* LiMnPO4 (Pnma): r2SCANh lattice constant a 10.394 Å, unit-cell parameter b 6.080 Å, lattice parameter c 4.714 Å; vs experiment: a = 10.419, b = 6.088, c = 4.73 Å (150 K, four-circle X-ray diffraction, on the paper's own axes)